Compound & Symmetry & Functional & Result & expt. \\
\hline
A15 Cr3Ir & - & MS2 & a-axis lattice constant 4.666 Å & a = 4.678 Å (A15) \\
Nd4InSbS9 & P4_32_12 & PBEsol & a-axis lattice constant 10.036 Å; c 27.713 Å & a = 10.072, c = 27.829 Å (293 K, diffraction) \\
Zn3P2S8 & P-4n2 & B3LYP & a-axis lattice constant 8.035 Å; c 9.300 Å & a = 7.823, c = 9.053 Å (diffraction) \\
Zn2P2S6 & C2/m & LAK & a-axis lattice constant 6.034 Å; cell parameter along the b axis 10.462 Å; c 6.938 Å; lattice angle β 106.60 deg & a = 5.97 Å (on the paper's own axes) \\
spinel Si3N4 & - & HSEsol & a-axis lattice constant 7.682 Å & a = 7.738 Å (spinel-type high-pressure modification) \\
LaB6 & Pm-3m & vdW-DF3-opt2 & a-axis lattice constant 4.140 Å & a = 4.153 Å (cubic, CsCl type) \\
Rh2TiSn & I4/mmm & optB88-vdW & a-axis lattice constant 4.143 Å; c 7.367 Å & - \\
CsTi3Bi5 & P6/mmm & RPBE & a-axis lattice constant 5.879 Å; c 10.500 Å & - \\